Crystal, Symmetry, Case, Theory, Remark, Result, expt.
Mo2TaNb3Al2C6, Pm, -, PBEsol, -, calculated band gap E_g 0.00 eV, -
NiB2SiO6, R-3, "Ni-site Fe, substituted fraction x = 1/7", r2SCAN, -, a 4.482 Å; lattice parameter c 13.95 Å; average distance from the dopant site to its 6 nearest neighbors 2.132 Å; relative change in volume per atom 0.576 %, -
In3GaPSb3, R3m, -, PBEsol, -, enthalpy of formation -0.08 eV/atom, -
(10-10)-oriented D019 Ni3Sn surface, -, 4.5-Å-thick slab, r²SCAN+rVV10, -, calculated band gap E_g 0.00 eV, "bulk Ni3Sn (P63/mmc): band gap 0 eV (a metal, no gap)"
Ba2Pt3Zn6, P31m, "neutral interstitial H, 33-atom cell, μ_i = μ_i(pure element)", PET-OMAD-S (machine-learned potential), -, energy of formation -0.34 eV, -
Be2Y2SiO7, P-421m, "(100) surface, 7.3 Å film", r2SCAN, -, surface energy σ 1.41 J/m2, -
Ta2MoPd, P4/mmm, "(110) surface, 6.9 Å film", PET-OMat-S (machine-learned potential), -, surface energy σ 2.15 J/m2, -
SrGd2Al2O7, I4/mmm, "neutral Gd-on-Sr antisite, 48-atom cell", r2SCAN, doubtful, total magnetic moment per cell 62.11 Bohr magnetons; largest local magnetic moment (spin contribution) 6.864 Bohr magnetons, -
B13C2, R-3m, "B-site Br (next to 2 C), substituted fraction x = 1/26", PET-OMAD-S (machine-learned potential), -, substitutional energy 4.52 eV, -
BiAs2S4, P1, "As-site Ge (site 4 of 4), substituted fraction x = 1/8", LDA, -, calculated largest eigenvalue gap in the neighborhood of the Fermi level 0.284 eV; calculated highest occupied to lowest unoccupied eigenvalue gap 0.000 eV, -
(10-10)-oriented Ba2SrS3 surface, P-3m1, 11.4-Å-thick slab, HLE17, -, conduction band minimum below the vacuum level 2.54 eV, -
Cr3GaC, Cmcm, "(110) surface, 10.9 Å film", PBEsol, "doubtful: differences from other cells or methods may come from unequal k-meshes, smearings or other settings", largest local magnetic moment (spin contribution) 1.844 Bohr magnetons, -
(110)-oriented NbVFe2 surface, P4/mmm, 7.9-Å-thick slab, LDA, doubtful: it includes the strain energy of another functional's geometry, surface energy σ 3.30 J/m2, -
Cr3Si, Pm-3n, "As substituting for Cr, 1 in 24", r2SCAN, -, substitutional energy 2.28 eV, -
Ca2SnS3O, Pmc21, -, HSE06, -, D_calc 3.619 g/cm3; avg. NN distance r_NN 2.457 Å; a 3.709 Å; unit cell dimension b 6.587 Å; lattice parameter c 11.68 Å; mean shortest distance from O to any other atom 2.296 Å, -
LaScAl4, C2/m, -, r2SCAN, -, a 9.609 Å; unit cell dimension b 5.546 Å; lattice parameter c 9.724 Å, -